| crystal | symmetry | system | experiment | theory | remark | result |
|---|---|---|---|---|---|---|
| CuAgLaCa | F4̄3m | - | - | DFT-PBEsol | - | bulk modulus B0 53 GPa |
| Al₂SeSTe | Cc | - | - | DFT-HSE06 | - | E_f -0.95 eV per atom |
| Sc₂Te | P4/nmm | - | - | HSE03 | doubtful: it relaxed to a cell whose proportions differ from the given one's by over 8% | lowest optical phonon frequency at Γ (imaginary shown as negative) 56.84 cm⁻¹ |
| Pt₂Ta | Cmcm | +4.5% shear strain between [001] and [100] | - | DFT-HSE06 | - | calculated Eg 0.00 eV |
| ScAl4AgSe8 | R3m | - | - | PET-MAD-S 1.6 (machine-learned potential) | - | polycrystalline shear modulus in the Voigt-Reuss-Hill approximation 22.60 GPa; VRH Young's modulus 61.09 GPa; frequency of the highest optical mode at Γ in the computed cell 371.4 cm⁻¹; Sc₅AgSe₈–Al₅AgSe₈ mixing energy (F4̄3m endmembers as reference) 17.60 meV/atom; ν_VRH 0.352; longitudinal sound speed in the polycrystalline material 4.592 km s⁻¹ |
| CaAg4Zn2 | I4/mmm | - | - | DFT-PBEsol | - | elastic stiffness constant C33 159.8 GPa; elastic stiffness constant C44 14.27 GPa; ν_VRH 0.400; longitudinal sound speed in the polycrystalline material 3.707 km s⁻¹; isotropic aggregate VS 1.516 km s⁻¹; Debye temperature derived from elastic moduli 195.5 K |
| Co₃CdO₄ | P4̄m2 | - | - | DFT-HSE06 | not the ground state | atomic volume 13.0 Å³ per atom |
| SrSeF₆ | C2/m | - | - | DFT-HSE06 | doubtful | electron effective mass 1.20 m_0 |
| AlGaInYN₄ | Pm | - | - | r2SCAN+D3(BJ) | - | atomic volume 13.4 Å³ per atom |
| BaTaN3 | Cmcm | - | - | BEEF-vdW | - | E_f -0.77 eV per atom |
| Ca4TeO3 | Pm-3m | - | - | DFT (LDA) | doubtful: it includes the strain energy of another functional's geometry | CaO–CaTe mixing energy (Fm3̄m endmembers as reference) 718.5 meV/atom |
| BaFe2PAs | I4mm | - | - | DFT-HSE06 | - | lowest optical phonon frequency at Γ (imaginary shown as negative) 97.66 cm⁻¹ |
| MgZnO2 | R3m | -1.5% uniaxial strain along [11-20] | MgZnO2 (alloy, P63mc): band gap = 4.5 eV (film) | DFT-r2SCAN | - | calculated direct band gap 2.182 eV |
| ZrKCs₂OBr₅ | I4mm | - | - | DFT-r2SCAN | doubtful | hole conductivity effective mass (directional harmonic mean) 1.377 m_0 |
| L10 iron platinum | - | +3% uniaxial strain along [100] | - | MEAM (force field) | - | lowest optical phonon frequency at Γ (imaginary shown as negative) 177.8 cm⁻¹ |
| MgHgSeTe | P3m1 | - | - | r2SCAN+rVV10 | doubtful: it includes the strain energy of another functional's geometry | E_f -0.68 eV per atom |
| PtRh | P4/nmm | - | - | DFT-r2SCAN | - | bulk modulus B0 276 GPa |
| L10 VIr | P4/mmm | - | - | DFT-r2SCAN | - | lowest optical phonon frequency at Γ (imaginary shown as negative) 173.4 cm⁻¹ |
| Sb4Se4BrCl3 | Cm | - | - | rVV10 | - | hole conductivity effective mass (directional harmonic mean) 0.697 m_0; polycrystalline shear modulus in the Voigt-Reuss-Hill approximation 13.87 GPa; VRH Young's modulus 35.64 GPa; frequency of the highest optical mode at Γ in the computed cell 220.4 cm⁻¹; SbSeCl–SbSeBr mixing energy (P63mc endmembers as reference) 1.052 meV/atom; ν_VRH 0.285 |
| RhMoZrHf | P4mm | at 6 GPa | - | PET-OMat-S (machine-learned potential) | - | lowest optical phonon frequency at Γ (imaginary shown as negative) 96.21 cm⁻¹ |
| hafnium triselenide | P2₁/m | -0.5% biaxial strain in the (001) plane | unstrained HfSe3 (ZrSe3 type, P21/m): optical gap = 1.02 eV (diffuse reflectance spectroscopy) | HISS | - | calculated Eg 1.20 eV |
| ordered Ba₀.₇₅Ca₀.₂₅Te | Cmmm | +2% biaxial strain in the (001) plane, other dimensions held | - | mBEEF | - | strain energy 6.738 meV/atom; mean biaxial stress (tension positive) 1.321 GPa |
| CuInLa₂Si₂ | P6̄m2 | - | - | MACE-MPA-0 (machine-learned potential) | - | atomic volume 23.8 Å³ per atom |
| VHf₂S₃Se₃ | P3m1 | - | - | rVV10 | without LO-TO splitting | highest Γ-point phonon frequency 310 cm⁻¹ |
| yttrium sesquioxide | P6₃/mmc | - | Y2O3 (Ia-3): volume = 14.90 Å³/atom (295 K, diffraction) | MS-PBEl | - | atomic volume 15.5 Å³ per atom |
| PtZr₃ | Pm3̄n | on the lattice of Ti3Pt | - | DFT-HSE06 | - | density of electronic states g(E) within roughly 0.2 eV on either side of the Fermi level 0.726 states/eV per atom |
| NbFePtPd | I-4m2 | - | - | PET-OMat-S (machine-learned potential) | - | atomic volume 15.1 Å³ per atom |
| CdBaH₂O₂At₂ | Cm | - | - | DFT-HSE06 | - | E_f -1.52 eV per atom |
| ordered Sn₀.₄Ge₀.₂Si₀.₄ | R3̄m | -0.8% biaxial strain in the (0001) plane | - | DFT-HSE06 | - | atomic volume 25.8 Å³ per atom |
| MgGeN2 | R3m | +1% uniaxial strain along [0001] | - | rev-vdW-DF2 | - | strain energy 1.003 meV/atom; longitudinal stress in uniaxial tension (+) or compression (−) 2.756 GPa |
| Cu₄Zn₂Pt | I4/mmm | - | - | DFT-r2SCAN | - | atomic volume 13.9 Å³ per atom |
| NiYGe | P6₃/mmc | - | - | PET-OMat-S (machine-learned potential) | - | bulk modulus B0 96 GPa |